DFT results

PET-OMAD-S (machine-learned potential) gives KCsS (space group P4/nmm, tetragonal) a Hill shear modulus of 7.27 GPa, a polycrystalline Young's modulus (Hill) of 19.20 GPa, a c11 of 29.49 GPa, a c12 of 6.61 GPa, a c13 of 14.97 GPa and a c33 of 30.48 GPa.

r2SCAN predicts that Zn3BeSeTe3 (space group Amm2, orthorhombic) (remark: without LO-TO splitting) has an ω_max(Γ) of 458 cm⁻¹.

PBEsol predicts that ordered Sc0.5Ga0.5N (space group R3m, rhombohedral) (cell parameters taken from ScAlN2) has a lowest optical phonon frequency at Γ (imaginary shown as negative) of 60.94 cm⁻¹, a mean high-frequency relative permittivity of 6.606, a polarization-averaged long-wavelength refractive index of 2.570 and a double refraction (ne − no) of -0.064.

MACE-MPA-0 (machine-learned potential) gives TaNb2 (space group C2/m, monoclinic) (+1% uniaxial strain parallel to [100]) a lowest optical phonon frequency at Γ (imaginary shown as negative) of 137.3 cm⁻¹.

In experiments on Si0.75Ge0.25 (diamond-type random alloy, Fd-3m), the highest zone-centre phonon is 502 cm⁻¹ (film, 300 K, Raman scattering). r2SCAN predicts that ordered Si0.75Ge0.25 (space group C2/m, monoclinic) (remark: without LO-TO splitting) has an ω_max(Γ) of 501 cm⁻¹.

PET-MAD-S 1.6 (machine-learned potential) predicts that TaNb5Cd3Ag (space group Amm2) has a S-wave velocity of the polycrystalline material of 2.175 km/s and an elastic Debye temperature θD of 273.6 K.

PBEsol gives HfTi3C3N (space group Amm2, orthorhombic) a volume of 10.4 Å3/atom.

r2SCAN predicts that Mo2RuAg (space group P4mm) has a mass density of 10.58 g/cm^3, a mean nearest-neighbour distance of 2.682 angstrom, a unit cell dimension a of 3.204 angstrom, a c-axis lattice parameter of 6.129 angstrom and a ⟨dNN⟩ (Ag site, 14-fold coordination) of 2.969 angstrom.